First-principles data

Calculations on Hf₂CuSb₃ (P4̄m2) with DFT (LDA) yield a formation energy of -0.4 eV/atom.
Calculations on SrCu3O4 (Cmmm) (-1.5% uniaxial strain along [010], other dimensions held) with DFT-PBEsol (remark: doubtful) yield a lowest optical phonon at the zone centre (negative if imaginary) of 121.3 cm⁻¹.
Calculations on Cd₂AsI (I4̄2d) with DFT-r2SCAN yield a lowest optical phonon at the zone centre (negative if imaginary) of 27.16 cm⁻¹.
Calculations on Zn₆ZrSc₂ (P6/mmm) with DFT-PBEsol yield a density of states within about 0.2 eV of the Fermi level of 0.747 states/eV per atom, a shear modulus (Hill average) of 62.41 GPa, a Young's modulus (Hill average) of 153.8 GPa, an elastic constant C11 of 207.3 GPa, an elastic constant C12 of 50.54 GPa and an elastic constant C13 of 60.74 GPa.
Calculations on mercury selenide (Cmc2₁) with PET-OMat-S+D3(BJ) (machine-learned potential) yield a volume of 30 Å³/atom. As measured, HgSe (F-43m) has a volume of 27.98 Å³/atom (diffraction).
With DFT-PBEsol, we obtain for CuLaTe (P4/nmm) (on the lattice of LaAuTe) (remark: without LO-TO splitting) a highest zone-center phonon of 135 cm-1.
With MN12-SX, we obtain for Al₄P₃As (P4̄m2) a theoretical smallest direct gap of 2.256 eV.
With DFT-r2SCAN, we obtain for ZnCa₄ (I4/m) (on the lattice of Sr4Zn) a lowest optical phonon at the zone centre (negative if imaginary) of 59.28 cm⁻¹.
With DFT-r2SCAN, we obtain for Mn5Rh (P-62m) (remark: doubtful: a missing or small moment may come from starting with too little spin, or none) a formation energy of 0.4 eV/atom.
With HISS+SOC, we obtain for ZrHf₂SeTe₅ (P3m1) (at 2 GPa) a density of states within about 0.2 eV of the Fermi level of 0.135 states/eV per atom.
With DFT-PBEsol, we obtain for In3GaTeS3 (Pm) (remark: without LO-TO splitting) a highest zone-center phonon of 324 cm-1.
Calculations on BaSbAs (P2₁/m) with DFT-HSE06 yield a formation energy of -0.9 eV/atom.
With DFT (LDA), we obtain for rhodium monoboride (I4₁md) a density of states within about 0.2 eV of the Fermi level of 0.349 states/eV per atom and a mean Fermi velocity of 3.131 10⁵ m/s.
With DFT (LDA), we obtain for ZnLiCsS₂ (I4̄m2) a volume of 21 Å³/atom.
With HSE06+BSE, we obtain for AlGa₃Mg₂O₈ (R3m) (-2.25% biaxial strain in the (0001) plane) a refractive index at 589 nm with excitons of 1.915.
Calculations on Mo₃TaCN (Imm2) with AM05 yield a density of states within about 0.2 eV of the Fermi level of 0.408 states/eV per atom.
Calculations on SnZn₂SiAs₄ (I4̄2m) (at 1 GPa) with TASK yield a theoretical smallest direct gap of 0.883 eV.
Calculations on L10 manganese aluminum (-1.6% biaxial strain in the (110) plane) with DFT-r2SCAN (remark: without LO-TO splitting) yield a highest zone-center phonon of 339 cm-1.
Calculations on BiNiIn₂AgSb (C2) with DFT-HSE06 yield a formation energy of 0.1 eV/atom.
Calculations on Zn₄Zr₄CdMg₃ (I4mm) with DFT (LDA) (remark: doubtful: it includes the strain energy of another functional's geometry) yield a formation energy of -0.1 eV/atom.
Calculations on Ir3RhP4S4 (R3) with DFT-PBEsol yield a static dielectric constant of 18.
Calculations on NiSrSiN (P4/nmm) with DFT-r2SCAN yield a density of 5.053 g/cm³, a mean distance to the nearest neighbour of 2.076 Å, a lattice constant a of 3.768 Å, a lattice constant c of 8.723 Å and a mean distance from the Si site to its first shell of neighbours of 1.689 Å.
With DFT-HSE06, we obtain for magnesium hexafluorostannate (R3̄) a theoretical band gap of 5.9 eV.
With MS-PBEl, we obtain for AuMoZr₂ (Fm3̄m) (+1% biaxial strain in the (001) plane) a density of states within about 0.2 eV of the Fermi level of 0.796 states/eV per atom, a mean Fermi velocity of 4.054 10⁵ m/s, an energy relative to the unstrained cell of 1.913 meV/atom and a mean in-plane stress, positive in tension of 1.773 GPa.
Calculations on monoclinic copper germanium sulfide (+0.8% uniaxial strain along [001]) with HLE16 yield a theoretical band gap of 0.8 eV. When unstrained Cu2GeS3 (Cc) is measured, the band gap is 1.65 eV (powder, 295 K, quantum-efficiency edge).
Calculations on TaB2 (Pmmn) with PET-OMAD-S (machine-learned potential) yield a shear modulus (Hill average) of 147.6 GPa, a Young's modulus (Hill average) of 367.4 GPa, a Poisson's ratio (Hill average) of 0.245, a longitudinal speed of sound in a polycrystal of 6.309 km/s, a transverse speed of sound in a polycrystal of 3.668 km/s and an elastic Debye temperature of 558.3 K. Experimentally, TaB2 (P6/mmm) has a shear modulus of 228 GPa (powder), a Young's modulus of 478 GPa (ceramic, 298 K, extrapolated to zero porosity) and a Debye temperature of 452 K (calorimetric, low temperature, acoustic modes only convention, low-temperature heat capacity).
With MACE-MPA-0 (machine-learned potential), we obtain for delafossite CuInO2 (R-3m) (+0.75% uniaxial strain along [11-20]) a volume of 14 Å³/atom. As measured, unstrained CuInO2 (R-3m) has a volume of 13.60 Å³/atom (diffraction).
With BEEF-vdW, we obtain for MoNi2Ga (P4/mmm) (remark: doubtful) a mean Fermi velocity of 3.305 10⁵ m/s.
With DFT-PBEsol, we obtain for MoWV8 (P-1) a longitudinal speed of sound in a polycrystal of 5.739 km/s, a transverse speed of sound in a polycrystal of 2.390 km/s and an elastic Debye temperature of 338.6 K.
Calculations on Al₄P₃Sb (R3m) with DFT-r2SCAN yield a volume of 23 Å³/atom.
With DFT-r2SCAN, we obtain for AlTa₄Ge (I422) a density of states within about 0.2 eV of the Fermi level of 0.550 states/eV per atom.
With HSE12s, we obtain for AlB2-type scandium diboride (-1.6% biaxial strain in the (0001) plane) a lowest optical phonon at the zone centre (negative if imaginary) of 440.5 cm⁻¹.